Calculated properties

TaSi2C3 (space group No. 156)
functional: r2SCAN+SOC
calculated band gap: 0.00 eV

GeSiO4 (space group No. 7), +1% uniaxial strain along [010]
functional: PBE
calculated min. direct gap: 4.310 eV

Pb2BiVO6 (space group No. 123), at 12 GPa
functional: r²SCAN
remark: not the ground state
calculated band gap: 0.00 eV

Nb3Ni3GeSi2 (space group No. 189), at 12 GPa
functional: SCAN
N(E) within ~0.2 eV of EF: 0.707 states/eV per atom

ZrTaNb2N4 (space group No. 156), -1.2% biaxial strain in the (0001) plane
functional: LDA
volume per atom: 10.4 Å^3/atom

Mo3WS8 (space group No. 44)
functional: optB88-vdW
hole effective mass (harmonic mean over directions): 0.750 mₑ
Hill-averaged shear modulus GH: 37.25 GPa
Hill Young's modulus EH: 92.12 GPa
Voigt-Reuss-Hill Poisson ratio ν_VRH: 0.236

face-centered cubic Pt
functional: LDA
elastic modulus C44: 84.14 GPa
Voigt-Reuss-Hill Poisson ratio ν_VRH: 0.401
longitudinal wave speed cL in a polycrystal: 4.265 km/s
speed of sound (shear waves, polycrystal): 1.736 km/s
Debye temperature (elastic): 238.8 K
measured: C44 76.5 GPa (single crystal, 300 K), Poisson's ratio 0.39 (298 K), longitudinal speed of sound 4.15 km/s, transverse speed of sound 1.67 km/s (polycrystal, 293 K), Debye temperature 225 K (average value)

W2MoReS8 (space group No. 156), -1.6% biaxial strain in the (0001) plane
functional: PBE+D3(BJ)
ε⊥ (normal to the (0001) plane): 0.938 %